DFT results

According to TPSSh, CdZn3Se2STe in Cm has a calculated E_g (direct) of 1.596 eV.
According to N12-SX, IrTaO4 in I41md has a calculated E_g (direct) of 2.538 eV.
According to r2SCAN meta-GGA, Li3TaS4 in P-43m has a calculated E_g (direct) of 3.827 eV.
According to rMS-RPBEl, 2H-molybdenum ditelluride has a calculated E_g (direct) of 1.020 eV. In the lab, it shows a smallest direct gap of 1.06 eV (spectroscopic ellipsometry).
According to DSH, Mg2CdZnSe4 in P-42m (on the lattice of Mg2CdZnS4) has a calculated E_g (direct) of 3.874 eV.
At the M06-SX level, rubidium hydrosulfide (RbHS) in Cmcm shows a calculated E_g (direct) of 4.209 eV.
According to HSE06 hybrid DFT, SrMg2N2 in P-3m1 has a calculated E_g (direct) of 2.870 eV.
At the r2SCAN meta-GGA level, CdScAsSe in R3m (on the lattice of CdYAsSe) shows a calculated E_g (direct) of 2.073 eV.
According to DFT (PBEsol), ordered Hg0.2Zn0.8S in I-4 (ε_biax = +1.6% in the (001) plane, all other strains zero) has a calculated E_g (direct) of 1.266 eV.
At the GW (G₀W₀@HSE06) level, In2GaAlAs4 in Pmm2 shows a calculated E_g (direct) of 1.214 eV.
According to CAM-B3LYP, KCuTe in P-6m2 has a calculated E_g (direct) of 4.324 eV.
At the HSE06 hybrid DFT level, lanthanum yttrium oxide (LaYO3) in P-3m1 (-1% axial strain in the [0001] direction) shows a calculated E_g (direct) of 5.453 eV.
At the HSE06 hybrid DFT level, InAl2As3 in Imm2 (-1.2% biaxial strain in the (001) plane) shows a calculated E_g (direct) of 1.963 eV, a strain-induced change in total energy of 2.466 meV/atom and a mean in-plane normal stress in the tension-positive convention of -1.335 GPa.
According to LDA+U, SrAu2O2 in I41/amd has a calculated E_g (direct) of 0.985 eV.
According to N12, Li2MgSnSe3S in P1 has a calculated E_g (direct) of 2.001 eV.
At the HSE06 hybrid DFT level, marcasite iron(II) disulfide (external pressure of 2 GPa) shows a calculated E_g (direct) of 2.783 eV.
At the evGW@r2SCAN level, SrCaNCl in P6_3mc shows a calculated E_g (direct) of 4.063 eV.
At the MS-B86bl level, Cs3KRb2Au3F3 in Cm shows a calculated E_g (direct) of 1.614 eV.
According to HSE06 hybrid DFT, GeO2 in Pna21 (-1% uniaxial strain along [100]) has a calculated E_g (direct) of 5.780 eV, a strain-induced change in total energy of 0.220 meV/atom and a uniaxial normal stress (compression negative) of -0.434 GPa. When unstrained GeO2 (rutile, P42/mnm) is measured, the band gap is 4.68 eV.
According to DFT-LDA, KMgSb in P4/nmm has a calculated E_g (direct) of 1.312 eV.
According to rev-vdW-DF2, bismuth(III) selenide (Bi2Se3) in P-3m1 has a calculated E_g (direct) of 0.375 eV. As measured, Bi2Se3 (rhombohedral, R-3m) has a band gap of 0.3 eV (single crystal).
According to vdW-DF-cx, LiYPtSn in F-43m has a calculated E_g (direct) of 1.360 eV.
According to DFT-LDA, alpha-germanium selenide in Pnma (+1% axial strain in the [010] direction) has a calculated E_g (direct) of 0.813 eV. As measured, unstrained GeSe (orthorhombic layered, Pnma) has a smallest direct gap of 1.21 eV (300 K, photoreflectance).
At the r2SCAN+rVV10+SOC level, ordered Mg0.25Zn0.75S in C2/m shows a calculated E_g (direct) of 0.996 eV. Experimentally, Mg0.25Zn0.75S (alloy, P63mc) has a band gap of 3.95 eV (film, 300 K, optical transmission).